PdPtBr6 (R-3) by HSE06 (remark: doubtful: a missing or small moment may come from starting with too little spin, or none; without LO-TO splitting) -> highest zone-center phonon frequency 205 cm⁻¹
rhombohedral Hf2VMo2 (R-3m), +3.6% axial strain in the [11-20] direction by PET-OMAD-S (machine-learned potential) (remark: without LO-TO splitting) -> highest zone-center phonon frequency 223 cm⁻¹
tetragonal MgRu2Al3 (P4/mmm) by r2SCAN (remark: without LO-TO splitting) -> highest zone-center phonon frequency 424 cm⁻¹
hexagonal Lu3Y2GaN6 (P-6m2) by PBEsol (remark: without LO-TO splitting) -> highest zone-center phonon frequency 736 cm⁻¹
Al2S2Se (Imm2) by PBEsol (remark: without LO-TO splitting) -> highest zone-center phonon frequency 436 cm⁻¹
rhombohedral AgAl4 (R-3m), -2% axial strain in the [11-20] direction by r2SCAN (remark: without LO-TO splitting) -> highest zone-center phonon frequency 335 cm⁻¹
tetragonal CuAuCdGeTe4 (I-4) by r2SCAN (remark: without LO-TO splitting) -> highest zone-center phonon frequency 214 cm⁻¹
rhombohedral LaCuGa2 (R-3m) by PBEsol (remark: without LO-TO splitting) -> highest zone-center phonon frequency 212 cm⁻¹
tetragonal SrO (P4_2/mnm) by PBEsol (remark: without LO-TO splitting) -> highest zone-center phonon frequency 436 cm⁻¹ [lab value: SrO (Fm-3m): highest zone-centre phonon 224.2 cm⁻¹ (TO mode)]
rock-salt TiC (Fm-3m), -1% uniaxial strain along [111] by r2SCAN (remark: without LO-TO splitting) -> highest zone-center phonon frequency 522 cm⁻¹
La2Ag3Cu (Cm) by PBEsol (remark: without LO-TO splitting) -> highest zone-center phonon frequency 163 cm⁻¹
trigonal Sr3NbSn2O9 (P-3m1), same cell size and shape as Ba3NbSn2O9 by r2SCAN (remark: without LO-TO splitting) -> highest zone-center phonon frequency 592 cm⁻¹
trigonal MgScTa (P3m1) by PET-MAD-S 1.6 (machine-learned potential) (remark: without LO-TO splitting) -> highest zone-center phonon frequency 249 cm⁻¹
tetragonal YPd2Ge2 (I4/mmm), +1% axial strain in the [100] direction by vdW-DF-C09 (remark: without LO-TO splitting) -> highest zone-center phonon frequency 283 cm⁻¹
tetragonal MgHg2ZnTe4 (P-4m2), same cell size and shape as CdHg2ZnTe4 by r2SCAN (remark: without LO-TO splitting) -> highest zone-center phonon frequency 267 cm⁻¹
KN3 (R-3m) by r²SCAN+D3(BJ)-ATM (remark: without LO-TO splitting) -> highest zone-center phonon frequency 2151 cm⁻¹ [lab value: KN3 (I4/mcm): highest zone-centre phonon 2002 cm⁻¹ (infrared)]
tetragonal InSbO4 (I4_1/amd) by PBEsol (remark: without LO-TO splitting) -> highest zone-center phonon frequency 805 cm⁻¹
rhombohedral GaIn4As3P2 (R3m), at a pressure of 2 GPa by r2SCAN (remark: without LO-TO splitting) -> highest zone-center phonon frequency 342 cm⁻¹
Mo2Ru4AgAl (R-3m), -3.6% uniaxial strain along [0001], other dimensions held by r2SCAN (remark: without LO-TO splitting) -> highest zone-center phonon frequency 410 cm⁻¹
galena (PbS), (111) in-plane biaxial strain of -2% by LDA (remark: without LO-TO splitting) -> highest zone-center phonon frequency 96 cm⁻¹ [lab value: unstrained PbS (Fm-3m): highest zone-centre phonon 65.04 cm⁻¹ (300 K, zone-centre TO phonon)]
tetragonal TaNbRu4Pt2 (I4/mmm) by r2SCAN (remark: without LO-TO splitting) -> highest zone-center phonon frequency 245 cm⁻¹
rhombohedral Ga4AlAs3Sb2 (R3m), (10-10) in-plane biaxial strain of +1.2% by r2SCAN (remark: without LO-TO splitting) -> highest zone-center phonon frequency 355 cm⁻¹
tetragonal CdSb2 (I4_122) by PET-OMAD-S (machine-learned potential) (remark: without LO-TO splitting) -> highest zone-center phonon frequency 166 cm⁻¹
trigonal Sr3Ga3Ge2SbO14 (P321), (0001) in-plane biaxial strain of -1.5% by r2SCAN (remark: without LO-TO splitting) -> highest zone-center phonon frequency 847 cm⁻¹
tetragonal Ni2Cu2Al (I4/mmm) by r2SCAN (remark: without LO-TO splitting) -> highest zone-center phonon frequency 338 cm⁻¹
tetragonal V4GaGe (P4/mmm) by r2SCAN (remark: without LO-TO splitting) -> highest zone-center phonon frequency 335 cm⁻¹
cubic NaCdIrH6 (F-43m) by PBEsol (remark: without LO-TO splitting) -> highest zone-center phonon frequency 2084 cm⁻¹
stannite Cu2ZnSnSe4, (110) in-plane biaxial strain of -2% by PBEsol (remark: without LO-TO splitting) -> highest zone-center phonon frequency 230 cm⁻¹ [lab value: unstrained Cu2ZnSnSe4 (I-4): highest zone-centre phonon 236 cm⁻¹ (powder, Raman)]
orthorhombic HfZr2N2 (Immm) by HSE06 (remark: without LO-TO splitting) -> highest zone-center phonon frequency 551 cm⁻¹
CsSbCl6 (R-3), +2.4% biaxial strain in the (0001) plane by r²SCAN+D3(BJ)-ATM (remark: without LO-TO splitting) -> highest zone-center phonon frequency 323 cm⁻¹
RuCoAl (Cmcm), +1.6% biaxial strain in the (001) plane, other dimensions held by PBEsol (remark: without LO-TO splitting) -> highest zone-center phonon frequency 404 cm⁻¹
rhombohedral CuAlSn2O6 (R3), at a pressure of 16 GPa by PBEsol (remark: without LO-TO splitting) -> highest zone-center phonon frequency 724 cm⁻¹